Calculations on Al₁₇O₂₁N₃ (P1) with r2SCAN yield a largest linear electro-optic coefficient of 0.12 pm/V, a maximum electro-optic figure of merit n³r of 0.67 pm/V and a largest n³r divided by the dielectric constant along the field of 0.07 pm/V.

Experiment gives KMgPO4·H2O (Pmn21) a volume of 10.95 Å³/atom (224 K, diffraction). Calculations on KMgPO₄·H₂O (Pmn2₁) with r2SCAN yield a cell volume per atom of 11 Å^3/atom.

Calculations on negative charge carriers (e⁻) in ordered Hf₀.₇₅Ti₀.₂₅O₂ (I4̄2m) with HSE06 with spin–orbit coupling yield a Seebeck coefficient at 600 K and a carrier concentration of 1e+18 cm⁻³ of -758 uV/K, a Seebeck coefficient at 600 K and a carrier concentration of 1e+19 cm⁻³ of -559 uV/K, a Seebeck coefficient at 600 K and a carrier concentration of 1e+20 cm⁻³ of -362 uV/K and a Seebeck coefficient at 600 K and a carrier concentration of 1e+21 cm⁻³ of -169 uV/K.

With r2SCAN+rVV10, we obtain for Rb2PtSe2 (Immm) (at 300 K) a cutoff frequency for 50% of the phonon heat transport in 100 nm grains of 51 cm^-1 and a cutoff frequency for 90% of the phonon heat transport in 100 nm grains of 110 cm^-1.

With HSE06 with spin–orbit coupling, we obtain for free holes in BaY₂Si₂O₇F₂ (P1̄) (remark: The holes are so heavy that they may hop rather than move in bands, which the calculation assumes) a Seebeck coefficient at 300 K and a carrier concentration of 1e+18 cm⁻³ of 699 uV/K, a Seebeck coefficient at 300 K and a carrier concentration of 1e+19 cm⁻³ of 500 uV/K, a Seebeck coefficient at 300 K and a carrier concentration of 1e+20 cm⁻³ of 302 uV/K and a Seebeck coefficient at 300 K and a carrier concentration of 1e+21 cm⁻³ of 104 uV/K.

Calculations on NbO(PO4) (Pna21) with r2SCAN yield an elastic modulus c11 of 202 GPa, an elastic modulus c12 of 43.7 GPa, an elastic modulus c13 of 14.8 GPa, an elastic modulus c22 of 113 GPa, an elastic modulus c23 of 3.7 GPa and an elastic modulus c33 of 105 GPa.

With r2SCAN+rVV10, we obtain for Sr₆TeSe₅ (C2/m) a high-frequency edge of the phonon DOS of 201 cm^-1, a zone-center wavenumber νLO of the highest longitudinal mode of 201 cm^-1, an average phonon frequency of 116 cm^-1, a Debye temperature θD from the average phonon frequency of 222 K, a maximum phonon gap of 0 cm^-1 and a zero-point energy of 21.5 meV/atom.

Calculations on Sr3NF3 (Pm-3m) (at 300 K) with r2SCAN yield a lattice thermal conductivity κL of 5.5 W m⁻¹ K⁻¹, an isotopically pure lattice thermal conductivity of 5.5 W m⁻¹ K⁻¹, a lattice thermal conductivity at a grain size of 100 nm of 3.5 W m⁻¹ K⁻¹, a lattice thermal diffusivity of 2.8 mm²/s, a CV per unit volume of 1.96 MJ/(m³ K) and a heat-capacity-weighted anharmonic phonon linewidth as a percentage of frequency of 5.2.

With r2SCAN, we obtain for Zn₂InSbO₆ (R3) (evaluated at temperature T = 600 K) a lattice thermal conductivity κL of 2.8 W m⁻¹ K⁻¹, an isotopically pure lattice thermal conductivity of 2.8 W m⁻¹ K⁻¹, a lattice thermal conductivity at a grain size of 100 nm of 2.3 W m⁻¹ K⁻¹, a lattice thermal diffusivity of 0.81 mm²/s, a CV per unit volume of 3.40 MJ/(m³ K) and a heat-capacity-weighted anharmonic phonon linewidth as a percentage of frequency of 5.9.

Calculations on hexagonal InGaO3 (P63/mmc) with r2SCAN yield a thermal expansion contribution to the band gap temperature coefficient at 300 K of -0.14 meV/K, a ΔEg from zero-point lattice expansion of -59 meV and a band gap shift at 300 K due to zero-point and thermal lattice expansion of -78 meV.

With r2SCAN, we obtain for YNbRh₂Bi₂ (Pmn2₁) (evaluated at temperature T = 300 K) a heat-carrier mean free path (median) of 61 nm, a v_median of heat-carrying phonons of 2.1 km s⁻¹ and a κ-weighted median phonon relaxation time of 26 ps.

Calculations on TaMo₃ (Immm) with PBEsol with spin–orbit coupling yield a Tc using a Morel–Anderson pseudopotential μ* of 0.10 of 0.00 K and a Tc using a Morel–Anderson pseudopotential μ* of 0.16 of 0.00 K.

With r2SCAN, we obtain for magnesium pyrovanadate (Mg₂V₂O₇) (C2/c) (evaluated at temperature T = 300 K) an a-axis lattice thermal conductivity of 3.2 W m⁻¹ K⁻¹, a lattice contribution to the b-axis thermal conductivity of 2.9 W m⁻¹ K⁻¹ and a c-axis lattice thermal conductivity of 4.1 W m⁻¹ K⁻¹.

Calculations on LaNiBN (P4/nmm) with r2SCAN yield a La RMS displacement per axis at 298 K of 0.071 Å, a Ni RMS displacement per axis at 298 K of 0.077 Å, a B RMS displacement per axis at 298 K of 0.089 Å and a N RMS displacement per axis at 298 K of 0.085 Å.

With r2SCAN, we obtain for ordered Mg₀.₅Zn₀.₅Se₀.₅S₀.₅ (P3m1) an ordinary index of refraction no (E ⊥ c) of 2.206 and a refractive index for light polarized along the c axis of 2.212.

When Ti2AlC (P63/mmc) is measured, the linear thermal expansion coefficient is 8.8 10⁻⁶/K (211 MAX phase, polycrystal, dilatometry). With r2SCAN, we obtain for Ti2AlC MAX phase (P63/mmc) an average linear thermal expansivity at T = 300 K of 6.8 ppm/K, an average linear CTE (300–1000 K) of 7.9 ppm/K, a direction-averaged linear thermal expansivity at 300 K from a full quasi-harmonic calculation of 7.0 ppm/K, an average Gruneisen parameter at 300 K of 1.25, a thermal pressure coefficient γV at 300 K of 2.9 MPa/K and a volumetric expansion from zero-point vibrations relative to the static lattice of 0.61 % of volume.

Calculations on negative charge carriers (e⁻) in GaSiS₃ (P3̄1m) with r2SCAN with spin–orbit coupling yield a Seebeck coefficient at 600 K and a carrier concentration of 1e+18 cm⁻³ of -638 uV/K, a Seebeck coefficient at 600 K and a carrier concentration of 1e+19 cm⁻³ of -440 uV/K, a Seebeck coefficient at 600 K and a carrier concentration of 1e+20 cm⁻³ of -247 uV/K and a Seebeck coefficient at 600 K and a carrier concentration of 1e+21 cm⁻³ of -90 uV/K.

With r2SCAN+U, we obtain for BaTb2NiO5 (Immm) a high-frequency edge of the phonon DOS of 791 cm^-1, a zone-center wavenumber νLO of the highest longitudinal mode of 791 cm^-1, an average phonon frequency of 277 cm^-1, a Debye temperature θD from the average phonon frequency of 531 K, a maximum phonon gap of 144 cm^-1 and a zero-point energy of 51.5 meV/atom.

Calculations on RbEu₂Br₅ (I4/mcm) with r2SCAN+rVV10 yield an averaged Rb self-IFC of 24 N/m, an averaged Eu self-IFC of 71 N/m and an averaged Br self-IFC of 49 N/m.

With r2SCAN+U, we obtain for Ba4NiO6 (R-3c) an E_form of -2.3 eV/atom.

With r2SCAN, we obtain for Ba3Bi2O6 (I4/mmm) an E_form of -2.2 eV/atom.

Calculations on Ba₂MnTe₃ (Pnma) with r2SCAN+rVV10 yield a first moment of the normalized barium partial phonon density of states of 79 cm^-1, a first moment of the normalized manganese partial phonon density of states of 153 cm^-1 and a first moment of the normalized tellurium partial phonon density of states of 90 cm^-1.

Calculations on cubic barium bismuth oxide (Fm3̄m) with r2SCAN with spin–orbit coupling (remark: The undoped crystal's own electrons and holes change the coefficient by 10 μV/K or more up to 10²⁰ per cm³ at 300 K, up to 10²¹ at 600 K and up to 10²¹ at 900 K, and the second set's often at heavier doping and lower temperature too. Those values, of which some even have their sign reversed, hang on the overlap, and on giving electrons and holes the same relaxation time. r2SCAN can close a real gap. HSE06 gives these bands a gap of 0.26 eV) yield an intrinsic conductivity normalised by the relaxation time τ at 300 K of 13 ×10¹⁸ per Ω m s, an intrinsic conductivity normalised by the relaxation time τ at 600 K of 22 ×10¹⁸ per Ω m s and an intrinsic conductivity normalised by the relaxation time τ at 900 K of 31 ×10¹⁸ per Ω m s.

Calculations on free holes in dirubidium peroxide (Rb₂O₂) (Immm) with HSE06 with spin–orbit coupling yield a Seebeck coefficient at 300 K and a carrier concentration of 1e+18 cm⁻³ of 622 uV/K, a Seebeck coefficient at 300 K and a carrier concentration of 1e+19 cm⁻³ of 424 uV/K, a Seebeck coefficient at 300 K and a carrier concentration of 1e+20 cm⁻³ of 232 uV/K and a Seebeck coefficient at 300 K and a carrier concentration of 1e+21 cm⁻³ of 82 uV/K.

Calculations on Rb₂Hg₃Se₄ (Ibam) with r2SCAN and r2SCAN+rVV10 yield an ion-clamped dielectric constant of 5.64, a phonon contribution to the static permittivity of 20.1, an optical refractive index of 2.38, a birefringence magnitude of 0.226, a sub-bandgap reflectance of 0.166 and an optical polarizability of 39.5 Å³ per formula unit.

With r2SCAN, we obtain for lithium platinate (Li₂PtO₃) (C2/m) a Li RMS displacement per axis at 298 K of 0.130 Å, a Pt RMS displacement per axis at 298 K of 0.056 Å and an O RMS displacement per axis at 298 K of 0.078 Å.

With r2SCAN with spin–orbit coupling, we obtain for La₆BO₆N₃ (Cmcm) (remark: The undoped crystal's own electrons and holes change the coefficient by 10 μV/K or more up to 10¹⁸ per cm³ at 900 K, and the second set's often at heavier doping and lower temperature too. Those values hang on the gap, and on giving electrons and holes the same relaxation time. r2SCAN usually makes a gap too narrow. HSE06 gives these bands a gap of 2.02 eV) an undoped electrical conductivity over relaxation time along the a axis at 900 K of 0.0034 ×10¹⁸ per Ω m s, a σb/τ (undoped, 900 K) of 0.00014 ×10¹⁸ per Ω m s and a c-axis electrical conductivity per relaxation time σ/τ of the undoped material at 900 K of 0.0022 ×10¹⁸ per Ω m s.

Calculations on AgInAl₄Se₈ (C2) with r2SCAN+rVV10 and r2SCAN yield an electron Fröhlich coupling constant of 0.575, an electron-polaron binding energy Eb of 18 meV, an electron-polaron mass m_pol of 0.25 m_e and a mean longitudinal optical phonon energy of 30 meV.

Calculations on hexagonal neodymium(III) hydroxide with r2SCAN yield a phonon contribution to the Helmholtz free energy (T = 50 K) of 160 meV/atom, a phonon contribution to the Helmholtz free energy (T = 100 K) of 158 meV/atom, a phonon contribution to the Helmholtz free energy (T = 200 K) of 151 meV/atom, a phonon contribution to the Helmholtz free energy (T = 298 K) of 138 meV/atom, a phonon contribution to the Helmholtz free energy (T = 600 K) of 66 meV/atom and a phonon contribution to the Helmholtz free energy (T = 1000 K) of -76 meV/atom.

With r2SCAN, we obtain for Zr₂TiSnO₈ (P2) (remark: signs depend on the cell's orientation) an electronic EO coefficient r22^el of -0.63 pm/V, an electronic EO coefficient r43^el of -0.35 pm/V, an electronic EO coefficient r32^el of -0.32 pm/V, an electronic EO coefficient r61^el of -0.04 pm/V, an electronic EO coefficient r12^el of -0.04 pm/V and an electronic EO coefficient r41^el of 0.08 pm/V.

Calculations on ordered Hg₀.₈Cd₀.₂Te₀.₂Se₀.₈ (I4̄m2) with r2SCAN+rVV10 yield a pressure dependence ∂νi/∂P of the highest-frequency vibration of 7.0 cm-1/GPa, a Gruneisen parameter of the highest phonon mode of 1.99, a lowest mode Grüneisen parameter γi, excluding modes below 50 cm-1 of 1.34 and a K0 of 51 GPa.

Calculations on Sm₃FeAlS₇ (P6₃) with r2SCAN and PBEsol+U yield a vibrational frequency with the highest IR intensity of 198 cm^-1, an intensity of the strongest IR band of 1270 km/mol, a sum of infrared (IR) band intensities of 5885 km/mol and a highest polar longitudinal optical phonon frequency of 493 cm^-1.